According to GFN1-xTB (tight binding), monoclinic Ge4Si5C5 [Cm] (under uniaxial strain of -3.6% in the [100] direction, other dimensions fixed) has a theoretical band gap Eg of 0.0 eV.
At the PBE level, trigonal LaBiSc2O6 [P3m1] shows a theoretical band gap Eg of 1.8 eV.
According to HSE06@PBE, Sn3GeO8 [Pmm2] has a theoretical band gap Eg of 2.6 eV.
According to HSEsol, a 2D form of As2SeTe2 (at the lattice parameters of Sb2SeTe2) has a theoretical band gap Eg of 0.5 eV.
According to HSE06, rhombohedral ordered Sc0.5Al0.5N [R-3m] (uniaxially strained by +3% along [11-20]) has a theoretical band gap Eg of 1.9 eV.
According to GLLB-SC, rhombohedral ordered Sc0.5In0.5N [R-3m] has a theoretical band gap Eg of 3.6 eV.
At the HSE06 level, trigonal ordered CdS0.5Se0.5 [P3m1] (P3m1 chemical order, 33% hetero-pairs) shows a theoretical band gap Eg of 1.7 eV.
According to optB88-vdW, fergusonite LaNbO4 [C2/c] has a theoretical band gap Eg of 3.6 eV. Experiment gives it an optical gap of 4.35 eV (from a fit that allows for excitons, at an unstated temperature, by diffuse reflectance, on a powder).
According to LAK, tetragonal NaHgAs [P4/nmm] has a theoretical band gap Eg of 0.0 eV.
According to HSE06@PBE, rock-salt NaF [Fm-3m] has a theoretical band gap Eg of 8.2 eV. When NaF (Fm-3m) is measured, the band gap is 11.5 eV (approximate value).
At the HSE03 level, AgCuAl2S4 [I-4] (on the lattice of AgCuGa2S4) shows a theoretical band gap Eg of 2.6 eV.
At the PBE level, CdZnAl4O8 [F-43m] (+4.5% uniaxial strain along [110]) shows a theoretical band gap Eg of 2.9 eV.
According to PBEsol+SOC, Heusler AuCuZn2 [Fm-3m] has a theoretical band gap Eg of 0.0 eV.
At the WC level, orthorhombic HfTi2VSi4 [Pmm2] (external pressure of 4 GPa) shows a theoretical band gap Eg of 0.0 eV.
According to LDA, tetragonal AgCuGa2Se4 [I-4] (external pressure of 3 GPa) (remark: doubtful: the gap is so narrow that the bands may be crossed or inverted) has a theoretical band gap Eg of 0.1 eV.
According to HSE06@PBE, Ta2O5 [Cmmm] (+1% uniaxial strain along [010]) has a theoretical band gap Eg of 4.0 eV. Experimentally, unstrained Ta2O5 (phase not stated) has a band gap of 4.0 eV (approximate).
At the PBEsol0 level, orthorhombic ZnSiO3 [Pbcm] shows a theoretical band gap Eg of 6.1 eV.
At the PBEsol level, orthorhombic RhPtO4 [Pmmm] (biaxially strained by +2.4% in the (001) plane, cell otherwise fixed) shows a theoretical band gap Eg of 0.0 eV.
According to PBEsol, ε-Cu3Sn [Pmmn] (+2.4% isotropic strain within the (001) plane) has a theoretical band gap Eg of 0.0 eV. Measurements on unstrained Cu3Sn (phase not stated) find a band gap of 0 eV (a metal, no gap).
According to PBE, Li2TiWO6 [R3] (+2.4% uniaxial strain along [0001]) has a theoretical band gap Eg of 3.0 eV.
According to PBEsol, AuIn2Sn2 [Aea2] has a theoretical band gap Eg of 0.0 eV.
According to rev-vdW-DF2, rhombohedral RbLaS2 [R-3m] (biaxially strained by +2.4% in the (10-10) plane, cell otherwise fixed) has a theoretical band gap Eg of 2.6 eV. Experiment gives RbLaS2 (R-3m) a band gap of 3.84 eV (doped, band edge in photoluminescence excitation).
According to LDA, orthorhombic GeSc2Se2Te2 [Imm2] has a theoretical band gap Eg of 0.3 eV.
According to TPSS, GePb4 [R-3m] has a theoretical band gap Eg of 0.0 eV.
At the SCAN level, tetragonal WMoGeSi3 [P4mm] shows a theoretical band gap Eg of 0.0 eV.
According to B3PW91, hexagonal ordered W0.5Mo0.5S2 [P-6m2] (+3% isotropic strain within the (0001) plane) has a theoretical band gap Eg of 1.3 eV. In the lab, unstrained W0.5Mo0.5S2 (alloy, P63/mmc) shows a band gap of 1.4 eV (photoluminescence at ambient conditions).
According to r²SCAN, monoclinic Nb2MoVO8 [Pm] (uniaxially strained by +2% along [100]) has a theoretical band gap Eg of 0.0 eV.
According to HSE06, rock-salt SrS [Fm-3m] has a theoretical band gap Eg of 4.0 eV. As measured, it has a band gap of 4.1 eV (298 K).
At the GW (G0W0 from PBE) level, rock-salt BaTe [Fm-3m] (uniaxially strained by +3.6% along [001]) shows a theoretical band gap Eg of 2.5 eV.
At the HSE06@PBE level, tetragonal ordered W0.5Mo0.5O3 [I4/mmm] shows a theoretical band gap Eg of 1.8 eV.
At the HSEsol level, GePb2O6 [C222] shows a theoretical band gap Eg of 2.0 eV.
At the LDA level, orthorhombic CdSSe4 [Pmn2_1] (uniaxially strained by +1.6% along [100]) shows a theoretical band gap Eg of 0.6 eV.